Simulation summary

formula & space group & system & functional & remark & result & measured \\
\hline
MgCuO2 & Ama2, #40 & - & r2SCAN & - & net magnetization 0.25 μB/atom & - \\
ilmenite-type silver antimonate & - & - & LAK & - & volume per atom 14.2 Å³/atom & AgSbO3 (Fd-3m): volume = 13.44 Å³/atom (298 K, diffraction) \\
BiHf$_2$NaO$_6$ & P4/mmm, #123 & at 10 GPa & PET-OMAD-S (machine-learned potential) & - & volume per atom 12.7 Å³/atom & - \\
AuPdSb$_4$Sn$_4$ & C222, #21 & +2.4% uniaxial strain along [010] & PBE & doubtful & DOS near E$_F$ (about ±0.2 eV) 0.509 states/eV per atom; E$_{strain}$ 3.064 meV atom⁻¹ & - \\